Computed values

Within PBEsol, AlLa<sub>2</sub>O<sub>6</sub>Sc (R-3) (+0.8% (0001) biaxial strain) is found to have a lowest optical phonon frequency at Γ (imaginary shown as negative) of 43.10 cm^-1, an average high-frequency dielectric constant of 4.973, a static refractive index n(0) averaged over directions of 2.230 and a birefringence Δn (n<sub>e</sub> − n<sub>o</sub>) of -0.078. GaIn<sub>3</sub>Se<sub>3</sub>Te (Cm) (+1% strain applied along the [001] axis) was studied in LDA (remark: doubtful: the gap is so narrow that the bands may be crossed or inverted), where its theoretical VBM–CBM gap equals 0.13 eV. TlCl (Fm-3m) was studied in HSE06@PBE, where its theoretical VBM–CBM gap equals 3.30 eV. When TlCl (Pm-3m) is measured, the band gap is 3.2 eV (single crystal, luminescence excitation spectra). Within HSE06@PBE, zinc-blende CdTe (F-43m) is found to have a theoretical VBM–CBM gap of 1.28 eV. Experimentally, CdTe (F-43m) has a band gap of 1.45 eV (bulk). Within PET-OMat-S (machine-learned potential), InGa3O6 (Cm) is found to have a mean atomic volume of 12.3 A^3/atom. CdMgS<sub>5</sub>Zn<sub>3</sub> (R3m) was studied in LDA, where its enthalpy of formation equals -0.95 eV atom⁻¹. Within PBE, CO<sub>4</sub>Si (F-43m) is found to have a bulk modulus of 178 GPa. Within PBE+D3(BJ), AgAuCl<sub>2</sub> (P3m1) (remark: doubtful) is found to have a DOS near E<sub>F</sub> (about ±0.2 eV) of 0.190 states/eV per atom. CdMgO<sub>6</sub>Sn<sub>2</sub> (R3) ((10-10)-plane biaxial strain: +1.5%, cell clamped out of plane) was studied in PBEsol, where its direction-averaged hole mass m<sub>h</sub> (harmonic mean) equals 2.234 m_e, its strain energy equals 4.698 meV atom⁻¹ and its half-trace of the in-plane stress tensor (compression negative) equals 4.408 GPa. Within LDA, BaSr2Sn3O6 (C2) is found to have a mean atomic volume of 16.8 A^3/atom. Within PBE+D3(BJ), CdCl<sub>2</sub> (R-3m) ((0001)-plane biaxial strain: +3%, cell clamped out of plane) is found to have a theoretical VBM–CBM gap of 3.24 eV. In the lab, unstrained CdCl2 (R-3m) shows a band gap of 6.4 eV (single crystal, near-normal-incidence reflectance). Within PBE+U, HoNiO3 (Pnma) is found to have an a of 5.604 angstrom, a lattice parameter b of 7.459 angstrom and a c-axis lattice parameter of 5.195 angstrom. In experiments on it, a = 5.51, b = 7.425, c = 5.181 Å (diffraction, on the paper's own axes). NbRu (P4/mmm) was studied in PBEsol, where its enthalpy of formation equals -0.18 eV atom⁻¹. α-quartz GeO2 (P3121) was studied in PET-OMAD-S (machine-learned potential), where its mean atomic volume equals 13.6 A^3/atom. In experiments on it, the volume is 13.53 Å³/atom (diffraction). Al4Te2SeS (P3m1) was studied in PET-OMat-S+D3(BJ) (machine-learned potential) (remark: without LO-TO splitting), where its highest Γ-point phonon frequency equals 445 cm^-1. clinopyroxene GeMgO<sub>3</sub> (C2/c) (under an applied pressure of 6 GPa) was studied in rigid-ion Morse (force field), where its mean atomic volume equals 10.8 A^3/atom. In the lab, GeMgO3 (C2/c) at ambient pressure shows a volume of 10.88 Å³/atom (293 K, diffraction). Ba2PCl (R-3m) (+1.6% uniaxial strain along [11-20], other dimensions held) was studied in PBEsol, where its lowest optical phonon frequency at Γ (imaginary shown as negative) equals 72.14 cm^-1. Be<sub>2</sub>Cd<sub>2</sub>S<sub>3</sub>Se (Pmm2) was studied in B3LYP, where its theoretical lowest direct band-gap energy E<sub>dir</sub> equals 3.007 eV. CsCl-type CaPd (Pm-3m) was studied in RPBE (remark: doubtful), where its avg. Fermi velocity v<sub>F</sub> equals 6.700 10⁵ m/s. M'-YTaO4 (P2/c) (-1% uniaxial strain along [001]) was studied in PBEsol, where its strain energy equals 1.003 meV atom⁻¹ and its uniaxial tensile stress (negative in compression) equals -2.393 GPa. Within PBE, AuLi<sub>3</sub>O<sub>2</sub> (R-3c) is found to have an enthalpy of formation of -1.31 eV atom⁻¹. N<sub>7</sub>Ti<sub>4</sub>V<sub>2</sub>Zr (R3m) was studied in PET-OMat-S (machine-learned potential), where its enthalpy of formation equals -1.54 eV atom⁻¹. AuPt (R-3m) was studied in PBEsol, where its mean atomic volume equals 16.1 A^3/atom. Within WC, CrMoN<sub>2</sub> (P-3m1) (+1.2% (0001) biaxial strain) (remark: doubtful) is found to have a DOS near E<sub>F</sub> (about ±0.2 eV) of 0.702 states/eV per atom and an avg. Fermi velocity v<sub>F</sub> of 4.205 10⁵ m/s. MnP-type FeAs (Pnma) (+2.4% biaxial strain in the (010) plane, other dimensions held) was studied in WC, where its maximum local spin moment equals 1.520 μB. Measurements on unstrained FeAs (orthorhombic MnP-type, Pnma) find an ordered moment of 0.5 μB (powder, for Fe, 12 K, neutron diffraction). MoRe<sub>3</sub>S<sub>4</sub>Se<sub>4</sub> (Pm) was studied in PBE+D3(BJ), where its DOS near E<sub>F</sub> (about ±0.4 eV) equals 0.380 states/eV per atom. Within LDA (VWN), L12 LaPd3 (Pm-3m) (-3% biaxial strain in the (001) plane) is found to have an avg. Fermi velocity v<sub>F</sub> of 7.184 10⁵ m/s. Within r2SCAN, MoNb<sub>4</sub>W<sub>3</sub> (Pm) (-1.5% (001) biaxial strain) is found to have a mean atomic volume of 16.6 A^3/atom. FeIrNiPt (P2/m) was studied in PBE (remark: not the ground state), where its mean atomic volume equals 13.6 A^3/atom. Within LAK, NaCl-type ClCs (under an applied pressure of 3 GPa) is found to have a theoretical lowest direct band-gap energy E<sub>dir</sub> of 5.441 eV. In experiments on ClCs (Pm-3m) at ambient pressure, the band gap is 8.3 eV. L10 NiFe (P4/mmm) (started as P4/mmm) was studied in PBEsol, where its magnetic moment equals 1.58 μB per atom. As measured, NiFe (alloy, Fm-3m) has a saturation moment per atom of 1.64 μB (magnetic induction). NbPtAl2 (I-4m2) was studied in PBEsol, where its enthalpy of formation equals -0.54 eV atom⁻¹.